compound & space group & system & theory & remark & result & lab value \\
\hline
Ta2Ti2C3 & R-3m, rhombohedral & (10-17) slab & DFT (r2SCAN) & on (10−17), next to Ta & E_a(H2O* dissociation, r2SCAN) 0.18 eV; energy of the H2O dissociation transition state with the r2SCAN functional -0.632 eV; dissociative chemisorption energy of H2O with fragments on neighbouring sites at the r²SCAN level -2.56 eV & - \\
Re3VZr2 & P6_3/mmc, hexagonal & - & DFT (r2SCAN) & - & atomic volume 17.1 Å³/atom & - \\
Lu12Ta3WO28 & P1 & - & DFT (r2SCAN) & - & calculated bandgap 0.85 eV & - \\
Al2GaTi & I4/mmm, tetragonal & (112) slab & DFT (r2SCAN) & - & hydrogen adsorption energy calculated with the r²SCAN functional -0.46 eV; E_ads of OH (r2SCAN) -1.379 eV; r2SCAN adsorption energy of H relative to that of OH 0.92 eV & - \\
lead(II) oxide & P4/nmm, tetragonal & - & hybrid DFT (HSE06) & - & calculated smallest direct gap 2.97 eV; calculated band gap with SOC 2.19 eV & smallest direct gap 2.84 eV (300 K, optical absorption), band gap 1.96 eV (α, direct) \\
PtBiS & P2_13, cubic & (210) slab & DFT (r2SCAN) & - & E_vac − E_F 4.53 eV & - \\
InCdSbTe & Pmm2, orthorhombic & - & hybrid DFT (HSE06) & - & calculated smallest direct gap 0.62 eV; calculated band gap with SOC 0.46 eV & - \\
Rh2YCa & P4/mmm, tetragonal & - & r²SCAN+rVV10 & 33% if the elements aren't told apart & fractional area of the dominant set of symmetry-equivalent faces on the Wulff polyhedron 21 % & - \\
MnP-type PdGe & Pnma & (011) surface & DFT (r2SCAN) & - & surface energy per unit area 1.00 J m-2 & - \\
Ba16YAg8Sc7O32 & I4/mmm & - & DFT (r2SCAN) & - & E_form -2.71 eV per atom & - \\
Ag2CO3 & P21/m & - & hybrid DFT (HSE06) & - & calculated bandgap 1.88 eV & band gap 2.5 eV (monoclinic) \\
RhGeTe4 & C2/m, monoclinic & - & r²SCAN+D4 & - & bulk modulus B 54 GPa & - \\